DFT results

We ran r²SCAN on tetragonal CrNi2Al3 intermetallic (P4/mmm) (remark: not the ground state) and found that its E_form is -0.5 eV atom⁻¹.
We ran PET-OMat-S (machine-learned potential) on monoclinic O10 P2 U1 Zn2 (C2/m) and found that its cell volume per atom is 13 A^3/atom.
We ran TM on monoclinic C26H12Cl4GaS14 (P2_1/m) (remark: doubtful: it includes the strain energy of another functional's geometry) and found that its E_form is 0.0 eV atom⁻¹.
When ferroelectric orthorhombic zirconium(IV) oxide (shear strain of +3% between the [010] and [100] directions) is calculated with HSE, the calculated Eg (direct) is 5.697 eV, the directionally averaged hole effective mass (harmonic mean) is 1.976 m_e, the strain energy per atom is 3.944 meV per atom and the shear stress τ is 3.703 GPa. When unstrained ZrO2 (monoclinic, P21/c) is measured, the smallest direct gap is 5.3 eV (electron energy loss spectroscopy).
When tetragonal Ta2CrFe intermetallic (P4_2/mmc) is calculated with PBEsol+SOC (remark: doubtful: it includes the strain energy of another functional's geometry), the energy relative to the ordered Fm-3m structure is 14.54 meV per atom.
When Cu3Au-type PdCu3 (uniaxial [001] strain of -1%) is calculated with vdW-DF, the average DOS within approximately ±0.2 eV of the Fermi level is 0.352 states/eV per atom and the mean magnitude of the group velocity on the Fermi surface is 7.490 10⁵ m/s.
We ran r²SCAN on TaTiNbW4Cr (R-3m) (R-3m order with 0% unlike pairs) and found that its E_form is 0.1 eV atom⁻¹.
We ran GGA-PBEsol on orthorhombic Cs3 O2 S2 V1 (Imm2) and found that its conduction-band effective mass is 1.71 m_e.
We ran r²SCAN on Pd2AuMg (P42/mmc) and found that its a is 6.478 Å, its c-axis lattice parameter is 6.075 Å, its mass density is 11.31 g/cm^3, its mean NN distance is 2.719 Å, its shortest Pd–neighbor distance in the first coordination shell is 2.689 Å and its maximum first-shell bond length around palladium is 3.340 Å.
We ran PBEsol+D3(BJ) on monoclinic thallium indium chloride TlInCl6 (C2) and found that its calculated Eg (direct) is 2.585 eV.
When orthorhombic B1 Si1 Ti3 (Cmcm) is calculated with SevenNet-l3i5 (machine-learned potential), the cell volume per atom is 14 A^3/atom.
We ran PET-OMat-S (machine-learned potential) on Hf3Pb (Pm-3n) and found that its E_form is 0.0 eV atom⁻¹.
When tetragonal titanium rhodium zinc germanide TiRh4Zn2Ge (P4/mmm) is calculated with WC, the average DOS within approximately ±0.2 eV of the Fermi level is 0.310 states/eV per atom.
We ran GGA-PBEsol on monoclinic cadmium metasilicate (CdSiO3) (P2_1/c) (uniaxial [010] strain of +1%) and found that its a is 6.951 Å, its unit cell dimension b is 7.354 Å, its c-axis lattice parameter is 15.01 Å, its mass density is 4.914 g/cm^3, its mean NN distance is 1.745 Å and its shortest O–neighbor distance in the first coordination shell is 1.604 Å. Experimentally, CdSiO3 (P21/c) has a = 6.946, b = 7.256, c = 15.07 Å (on the paper's own axes). Experimentally, unstrained CdSiO3 (monoclinic, P21/c) has a density of 5.1 g/cm³ (298 K).
When brookite titanium(IV) oxide (under biaxial strain of -1.5% in the (001) plane) is calculated with GGA-PBEsol, the cell volume per atom is 11 A^3/atom. Experiment gives unstrained TiO2 (Pbca) a volume of 10.72 Å³/atom (diffraction).
When beta-uranium disilicide (P6/mmm) is calculated with MS-B86bl, the cell volume per atom is 17 A^3/atom. As measured, it has a volume of 20.08 Å³/atom (diffraction).